DFT results

quadruple perovskite Cr4Cu3O12Y; r²SCAN+U; ΔH_f -1.98 eV/atom
AgAlSe4Si (I-4, tetragonal), elements: metals; r²SCAN+rVV10; formation energy of the most stable exchange antisite pair 0.31 eV
KSbS2 (P21/c); r²SCAN; optical dielectric constant 5.47
InSe4Ta2 (Imm2, orthorhombic), (010)-oriented surface; r²SCAN+rVV10; specific surface energy 0.19 J/m2
vanadium dioxide(B) (C2/m, monoclinic); r²SCAN; bulk modulus B 171 GPa; vs measured: VO2 (C2/m): bulk modulus 129.1 GPa (nanostructure, X-ray diffraction in a diamond anvil cell)
Al2B6Sc (P6/mmm, hexagonal); r²SCAN; bulk modulus B 199 GPa
Ag3AsS4 (Pmn21); harmonic phonons in HSE06 (as a correction to r²SCAN's); average phonon frequency (HSE06) 173 1/cm; E_ZPE from HSE06 phonons 32.2 meV/atom; lowest phonon frequency at cell-doubling wavevectors (HSE06, negative if imaginary) 24 1/cm; maximum phonon frequency (HSE06) 420 1/cm; HSE06 mean force constant of Ag 39.7 N/m
CHf6O (P-31c, trigonal); r²SCAN; minimum over directions of the r2SCAN phonon-limited resistivity ρ at 300 K 42.18 μΩ·cm
thallium gallium diselenide (TlGaSe2) (I4/mcm, tetragonal); HSE; theoretical smallest direct band-gap energy E_g,dir 1.03 eV
AsCuGeS (R3m, rhombohedral); HSE; HSE06 conduction-band complexity factor 1.1; m_e* (HSE06, lightest direction) 0.09 m₀; effective mass m* of electrons along the axis of largest mass from the HSE06 hybrid functional 0.20 m₀; smallest HSE06-calculated vertical energy difference between the electron band and the next band near the CB edge 1.14 eV; assured Fermi surface complexity factor for electrons from HSE06 1; assured electron density-of-states effective mass (HSE06) 0.10 m₀
eta-MgZn2 (P6_3/mmc, hexagonal); r²SCAN; total magnetic moment per atom 0.00 μB per atom
INi2O6 (Pnnm, orthorhombic); r²SCAN+U; mean atomic volume 10.9 Å3/atom
Ga8Tb3 (C2/m, monoclinic), (10-7)-oriented surface; r²SCAN; WF 4.12 eV
Ac2Ca3Si4 (P2_1/c, monoclinic); r²SCAN; mean atomic volume 27.5 Å3/atom
bismuth tellurochloride (BiTeCl) (P6_3mc, hexagonal); r²SCAN+rVV10; D_calc 6.23 g/cc; energy above the lowest-energy combination of other phases -22 meV/atom; cohesive energy per atom 2.84 eV/atom
Ag3O (P-31m, trigonal); r²SCAN; bulk modulus B 113 GPa
Al2C3Zr5 (R-3m, rhombohedral), (0001)-oriented surface; r²SCAN; specific surface energy 1.88 J/m2
Ca5Mo2N7 (P-1, triclinic); r²SCAN; D_calc 3.71 g/cc; energy above the lowest-energy combination of other phases 11 meV/atom; cohesive energy per atom 5.12 eV/atom
Al2SiTe (I-42d); MPB, on r²SCAN with the gap of HSE06; minimum waveguide pitch (two guides, λ = 1550 nm) 1159 nm
Al2Mo3Nb3 (Pmm2, orthorhombic), spin-orbit: if heavy; r²SCAN; smallest principal value of the phonon-limited resistivity tensor at 300 K 99.17 μΩ·cm; ρ_max/ρ_min over crystal directions 1.22; phonon-limited resistivity at 77 K from the Ziman formula (r2SCAN, including any spin-orbit correction) 16.06 μΩ·cm; r2SCAN phonon-limited temperature coefficient of resistivity α at 300 K with any correction for spin-orbit coupling 0.366 % per K; τ_Drude (300 K, r2SCAN, SOC-corrected where applicable) 4.4 fs; unscreened plasma frequency (r2SCAN, spin-orbit corrected where applicable) 3.18 eV
Sr2FeMoO6 (Fm-3m); r²SCAN; ΔH_f -2.59 eV/atom
Pd2Ta (Immm, orthorhombic); r²SCAN; bulk modulus B 224 GPa
black dioptase (CuSiO3) (R-3); r²SCAN+U; mean atomic volume 15.6 Å3/atom; vs measured: volume 15.50 Å³/atom (diffraction)
GaGdMgO4 (Pnma, orthorhombic), temperature: 300; r²SCAN (remark: without scattering by spins); r2SCAN-BTE phonon thermal conductivity at 300 K, maximised over all directions 6.72 W/mK; isotopically pure average lattice thermal conductivity at 300 K (r2SCAN, BTE) 4.75 W/mK; r2SCAN-BTE κ_l ∥ a at 300 K 4.14 W/mK; phonon thermal conductivity along b at 300 K from r²SCAN Boltzmann transport calculations 6.72 W/mK; lattice contribution to the c-axis thermal conductivity at 300 K from Boltzmann transport theory at the r2SCAN level 3.25 W/mK
LaO6SbTi (P312, trigonal); HSE; mean atomic volume 13.5 Å3/atom
ilmenite-type magnesium metagermanate; r²SCAN; high-frequency dielectric constant ε_∞ (r2SCAN) 3.38
AlGa3O6 (P-1, triclinic); r²SCAN; total magnetic moment per atom 0.00 μB per atom
N4ScZr3 (Pm-3m, cubic); GGA-PBEsol; mean atomic volume 11.6 Å3/atom
Li2MnPt9 (P4/mmm); r²SCAN; ΔH_f -0.47 eV/atom
Sr2Bi2O2Te3 (C2/m); r²SCAN; mean atomic volume 28.7 Å3/atom
Ge2Se3 (R-3m); r²SCAN; rms electron velocity at the Fermi level 5.54 10⁵ m/s; plasma frequency along the a axis 4.22 eV; plasma frequency for light polarized along b 4.22 eV; ħω_p,c 3.37 eV; r2SCAN mean in-plane plasma frequency ω_p,∥ 4.22 eV
titanium(III) oxyfluoride (TiOF) (P4/mmm, tetragonal), wavelength: 633, thickness: 10; r²SCAN; minimum plasma energy over polarizations 3.62 eV; intermediate-to-maximum principal plasma frequency ratio 1; photon-energy span of the optically clear window above the lowest-lying plasmon mode 2.10 eV; R(633 nm) 71 %; plasmonic quality factor −ε_1/ε_2 at 633 nm 6.53; L* value 79